DFT results

With PET-MAD-S 1.6+D3(BJ) (machine-learned potential), we obtain for ordered InSe0.75S0.25 in P3m1 (P3m1 configuration, 0% heteroatomic pairs) a formation enthalpy of -0.69 eV per atom.

With GGA-PBE, we obtain for Bi4P in I4/mmm a formation enthalpy of 0.25 eV per atom.

Calculations on YGe2NbO8 in I-4 with GGA-PBEsol yield a formation enthalpy of -2.47 eV per atom.

With r²SCAN, we obtain for cubic lead hafnate in Pm-3m (starting symmetry: Pmmm) (remark: doubtful: it includes the strain energy of another functional's geometry) a formation enthalpy of -2.71 eV per atom.

Calculations on Pt2AgZn in P4/mmm with GGA-PBE yield a formation enthalpy of -0.28 eV per atom.

Calculations on Nb2La2O9 in C2/m with GGA-PBE yield a formation enthalpy of -2.69 eV per atom.

Calculations on ordered Zr0.25Hf0.75O2 in Pmm2 with GGA-PBE yield a formation enthalpy of -3.42 eV per atom.

With rev-vdW-DF2, we obtain for CdSiAsBr in P3m1 a formation enthalpy of 0.09 eV per atom.

Calculations on ZrWSe2Te2 in P3m1 with rVV10 yield a formation enthalpy of -0.51 eV per atom.

In experiments on HfSiO4 (I41/amd), the formation enthalpy is -2050 kJ/mol (powder, 298 K, drop solution calorimetry). Calculations on HfSiO4 (hafnium silicate) in P-3m1 with r²SCAN yield a formation enthalpy of -3.14 eV per atom.

With PET-OMat-S (machine-learned potential), we obtain for Ga2In3PAs4 in R3m a formation enthalpy of -0.25 eV per atom.

Calculations on Ni4PtPdMn2 in Pmm2 with r²SCAN (remark: doubtful: it includes the strain energy of another functional's geometry) yield a formation enthalpy of -0.28 eV per atom.

Calculations on Cd2Mg2SiGeO8 in Imm2 with MACE-MPA-0 (machine-learned potential) yield a formation enthalpy of -2.13 eV per atom.

Calculations on Ni2WMoO8 in C2/m with PBE+U yield a formation enthalpy of -1.85 eV per atom.

As measured, Ge3N4 (phase not stated) has a formation enthalpy of -68.2 kJ/mol (298 K). With GGA-PBE, we obtain for gamma-Ge3N4 in Fd-3m (remark: doubtful: it includes the strain energy of another functional's geometry) a formation enthalpy of 0.08 eV per atom.

With r²SCAN, we obtain for GaAuTe2 in P-6m2 (remark: doubtful: it includes the strain energy of another functional's geometry) a formation enthalpy of 0.05 eV per atom.